First-principles data

According to r2SCAN, rock-salt niobium(IV) carbide has a volume per atom of 11.3 Å³/atom. In experiments on it, the volume is 11.16 Å³/atom (diffraction). At the PBEsol level, Cs<sub>2</sub>HAuI<sub>6</sub> (I4/mmm) shows a volume per atom of 38.7 Å³/atom. At the BEEF-vdW level, Hf<sub>6</sub>MoCu (Pmmm) (in the Ti<sub>6</sub>MoCu lattice) shows an electronic density of states near the Fermi level (within about 0.2 eV) of 0.850 states/eV per atom. According to HSE06, AgZn<sub>5</sub> (Cmmm) (-1.5% strain applied along the [010] axis) has a volume per atom of 15.3 Å³/atom. According to HSE06, PuGe<sub>3</sub> (Pm-3m) (remark: not the ground state) has an electronic density of states near the Fermi level (within about 0.4 eV) of 0.426 states/eV per atom and a maximum site-projected spin moment of 4.796 μB. According to vdW-DF-C09, AgIn3Sb2Te2 (P-4m2) has a single-crystal elastic constant C44 of 22.45 GPa, a Poisson's ratio from the Hill-averaged bulk and shear moduli of 0.335, a polycrystalline P-wave velocity of 3.383 km s⁻¹, a polycrystalline transverse sound velocity of 1.687 km s⁻¹ and a Debye temperature Θ<sub>D</sub> from the average sound velocity of 172.8 K. According to PET-OMat-S (machine-learned potential), HfTi<sub>2</sub>Cu (P4/mmm) has a lowest zone-center optical phonon frequency (negative if imaginary) of 107.9 1/cm. At the PBEsol level, CuGaOTe (P4/nmm) (in the CuAlOTe lattice) shows an electronic density of states near the Fermi level (within about 0.2 eV) of 0.372 states/eV per atom. According to LDA, La2Pt3Cd3 (Amm2) has an electronic density of states near the Fermi level (within about 0.2 eV) of 0.587 states/eV per atom. At the HISS level, Eu<sub>2</sub>H<sub>3</sub>Cl (P-3m1) ((0001)-plane biaxial strain: +1.6%) shows a maximum site-projected spin moment of 6.828 μB, an energy relative to the unstrained structure of 2.776 meV atom⁻¹ and a ⟨σ<sub>∥</sub>⟩ (tension positive) of 1.649 GPa. According to PBEsol, ordered Mg<sub>0.5</sub>Cd<sub>0.25</sub>Zn<sub>0.25</sub>Te (I-42m) has a theoretical energy band gap of 1.54 eV. According to GW (G0W0 from r2SCAN), CClN (Pmmn) has a theoretical E<sub>g</sub> (direct) of 9.814 eV. According to PET-OMat-S (machine-learned potential), ScY2AlGaN5 (Cm) has a heat of formation of -1.26 eV/atom. At the r2SCAN level, V<sub>8</sub>Al (Immm) shows a volume per atom of 13.6 Å³/atom. At the r2SCAN+rVV10 level, Ti<sub>2</sub>ZrMoSe<sub>8</sub> (C2/m) ((100)-plane biaxial strain: +3%) shows a longest Se–neighbour distance in the first coordination sphere of 2.684 angstrom and an ε<sub>⊥</sub> (normal to the (100) plane) of -2.773 %. At the SevenNet-0 (machine-learned potential) level, ordered MnTa<sub>0.5</sub>Nb<sub>0.5</sub>O<sub>4</sub> (P2) shows a bulk elastic modulus of 147 GPa.